DFT results

- In3Ti4 [P6/mmm]: r2SCAN average volume per atom 19.1 Å3/atom
- ZrNbRe2 [P4/mmm], +3.38% shear strain between [100] and [001]: PBEsol (remark: without LO-TO splitting) top zone-centre optical mode 282 1/cm
- Y3Pd2Zn [P4/mmm]: PBEsol+SOC mean density of states in a window of roughly ±0.2 eV centred on EF 0.679 states/eV per atom
- YBiO4 [I41/amd]: PBEsol average volume per atom 15.4 Å3/atom
- delafossite palladium cobaltate [R-3m]: PBEsol (remark: doubtful: two programs disagree under PBEsol) ħω_p,c 0.332 eV, ρλ figure of merit for c-axis transport 2034 10⁻¹⁶ Ω m² [experiment: plasma energy 0.285 eV (along c, at room temperature, from a fit to reflectance spectra, on a single crystal)]
- Ga4B2As3Sb3 [P3m1], +1.5% equibiaxial strain in (0001), other strain components zero: B1WC strain energy Es 4.733 meV atom⁻¹, mean in-plane stress (negative in compression) 2.347 GPa
- BiFeTiNaO6 [R3]: PBEsol mean density of states in a window of roughly ±0.4 eV centred on EF 0.298 states/eV per atom, spin polarisation near the Fermi level -95.27 %, largest on-site spin moment 1.563 μ_B
- Ag8SF6 [R-3], +1% (10-10) biaxial strain: r²SCANh+SOC average volume per atom 16.0 Å3/atom
- C15 V2Ta: optB88-vdW average volume per atom 15.1 Å3/atom [experiment: volume 15.29 Å³/atom (diffraction)]
- Ga4In2SbP5 [Cm]: LDA (remark: doubtful: it includes the strain energy of another functional's geometry) formation energy per atom -0.25 eV atom⁻¹
- Sr5Sb2OTe [P4/mmm]: PBEsol average volume per atom 31.5 Å3/atom
- Al5GaP5As [Cm]: HISS calculated Eg^dir 2.873 eV
- CsAlSi [P63/mmc]: r2SCAN (remark: doubtful: the gap is so narrow that the bands may be inverted) harmonic mean of the directional hole effective masses 0.247 m_0
- Ga2ZnSTeSe2 [P1]: mBJ effective mass of electrons 0.24 m_0
- MnP-type platinum silicide, +1.5% (100) biaxial strain: mBEEF average volume per atom 14.8 Å3/atom [experiment: unstrained PtSi (Pnma): volume 14.95 Å³/atom (diffraction)]
- bismuth arsenate [Pbcn]: r2SCAN (remark: doubtful) harmonic mean of the directional hole effective masses 0.901 m_0